According to optB88-vdW, LiCuIBr (space group #156) (remark: without LO-TO splitting) has a top zone-centre optical mode of 292 1/cm. At the GFN1-xTB (tight binding) level, Pb4Te3Se (space group Pm-3m) (+2% uniaxial strain along [110]) shows a volume of 29.3 Å³ per atom. At the HSE06 level, HfZrO4 (space group P-4m2) shows a calculated band gap Eg of 5.91 eV. According to vdW-DF-cx, ordered NaMg0.5Cd0.5 (space group #194) (remark: without LO-TO splitting) has a top zone-centre optical mode of 214 1/cm. According to PBE, GeSi5C6 (space group P3m1) (at 4 GPa) (remark: doubtful: the differences between the cells may be largely numerical noise or rounding) has a conduction-band effective mass of 0.44 m_e. Experimentally, unstrained ZnO (wurtzite, P63mc) has a band gap of 3.2 eV. At the LAK level, wurtzite ZnO (space group #186) ((11-20) in-plane biaxial strain of +3%, no out-of-plane cell relaxation) shows a calculated band gap Eg of 1.20 eV. Experiment gives Si0.5Ge0.5 (alloy, amorphous) an optical gap of 1.45 eV (film, hydrogenated a-Si,Ge:H, about 50 at.% Ge, glow discharge, Tauc plot). At the GW (G0W0 from PBE) level, ordered Si0.5Ge0.5 (space group #53) shows a calculated band gap Eg of 0.88 eV. In experiments on ZnS (F-43m), the highest zone-centre phonon is 277.5 cm⁻¹ (16 K, Raman scattering). At the PBEsol level, hexagonal ZnS (remark: without LO-TO splitting) shows a top zone-centre optical mode of 337 1/cm.